crystal; space group; system; theory; cell volume per atom [Å3/atom]; measured
gamma-CuBr; F-43m; started as zinc blende; PET-MAD-S 1.6+D3(BJ) (machine-learned potential); 22.1; volume = 23.09 Å³/atom (diffraction)